DFT results

When NbZrS₂Te₂ in #10 is calculated with rev-vdW-DF2, the calculated Eg is 0.00 eV.
We ran DFT-PBEsol on a (100)-oriented film of SnO₂ (about 11 Å thick, with S for the outermost O) and found that its calculated Eg is 0.00 eV.
When the NaFeAs(100) surface in #129 (9.8 Å film) is calculated with r²SCAN+rVV10 (remark: doubtful), the calculated Eg is 0.00 eV.
When the ilmenite-type ZnTiO₃(0001) surface in #148 (13.8 Å film) is calculated with DFT (r2SCAN), the calculated Eg is 3.54 eV. Experiment gives bulk ZnTiO3 (R-3) a band gap of 3.1 eV.
When the (10-10) facet of zincite (ZnO) (8.5 Å film) is calculated with PBE+D3, the calculated Eg is 1.02 eV. In experiments on bulk ZnO (wurtzite, P63mc), the band gap is 3.37 eV (bulk).
When the Sc₂O₃(100) surface in #12 (22.5 Å film) is calculated with DFT (r2SCAN), the calculated Eg is 4.29 eV. In experiments on bulk Sc2O3 (Ia-3), the band gap is 5.7 eV.
When a free-standing 2D crystal of InS in #194 (1 layer) is calculated with PBE0@PBE, the calculated Eg is 3.36 eV. In experiments on bulk InS (β, orthorhombic, Pnnm), the band gap is 2.07 eV (indirect).
When the (100) surface of SrSnN2 in P4/nmm (6.0 Å film) is calculated with HSE03, the calculated Eg is 0.22 eV.
We ran DFT-PBEsol on Ag₃In₄Bi in #6 and found that its calculated Eg is 0.00 eV.
We ran DFT-PBE on antifluorite Na₂S and found that its calculated Eg is 2.46 eV.
When PI₃ in #148 is calculated with LDA (VWN), the calculated Eg is 1.86 eV.
When the (110) surface of Ti2MnCo in P4/mmm (8.3 Å film) is calculated with DFT-PBEsol (remark: doubtful), the calculated Eg is 0.00 eV.
When the Li₃PS₂Se₂(110) surface in #42 (14.4 Å film) is calculated with HSE06@PBE (remark: doubtful: the step to a band edge, which was taken from another method's bands, may not hold here), the calculated Eg is 3.19 eV.
We ran DFT-PBEsol on Mn3Ga in P-6m2 and found that its calculated Eg is 0.00 eV. In the lab, Mn3Ga (tetragonal DO22, I4/mmm) shows a band gap of 0 eV (a metal, no gap).
We ran RPBE on HfSO₅ in #62 and found that its calculated Eg is 4.36 eV.
We ran HSEsol on the (100) surface of marcasite-type RuSb2 in Pnnm (15.0 Å film) (remark: doubtful: the step to a band edge, which was taken from another method's bands, may not hold here) and found that its calculated Eg is 0.00 eV. Measurements on bulk RuSb2 (marcasite, Pnnm) find a band gap of 0.29 eV (single crystal, electrical resistivity).
When MgGeO₃ in #12 is calculated with HSE06@PBE, the calculated Eg is 4.03 eV. When MgGeO3 (Pbca) is measured, the optical gap is 5.68 eV (polycrystal, 295 K, diffuse reflectance).
We ran optB88-vdW on the LaYO₃(11-20) surface in #156 (5.7 Å film) and found that its calculated Eg is 2.40 eV.
We ran PBE+D3 on the MgZn₂O₃(010) surface in #44 (19.6 Å film) and found that its calculated Eg is 1.53 eV. As measured, MgZn2O3 (alloy, P63mc) has a band gap of 3.99 eV (film, optical transmission).
When Th₃Co₃Sn₂Pb in #38 is calculated with AM05, the calculated Eg is 0.00 eV.
When Mg₄SO₃ in #221 is calculated with DFT-PBEsol, the calculated Eg is 3.71 eV.
When the antifluorite Mg₂Ge(111) surface in #225 (14.7 Å film) is calculated with DFT (r2SCAN), the calculated Eg is 0.72 eV. As measured, bulk Mg2Ge (Fm-3m) has a band gap of 0.57 eV (0 K, indirect).
We ran HSE06@PBE on the InGaPAs(100) surface in #31 (8.3 Å film) and found that its calculated Eg is 1.82 eV.
We ran DFT-PBE on the Ni₂GeSi(001) surface in #11 (17.3 Å film) and found that its calculated Eg is 0.00 eV.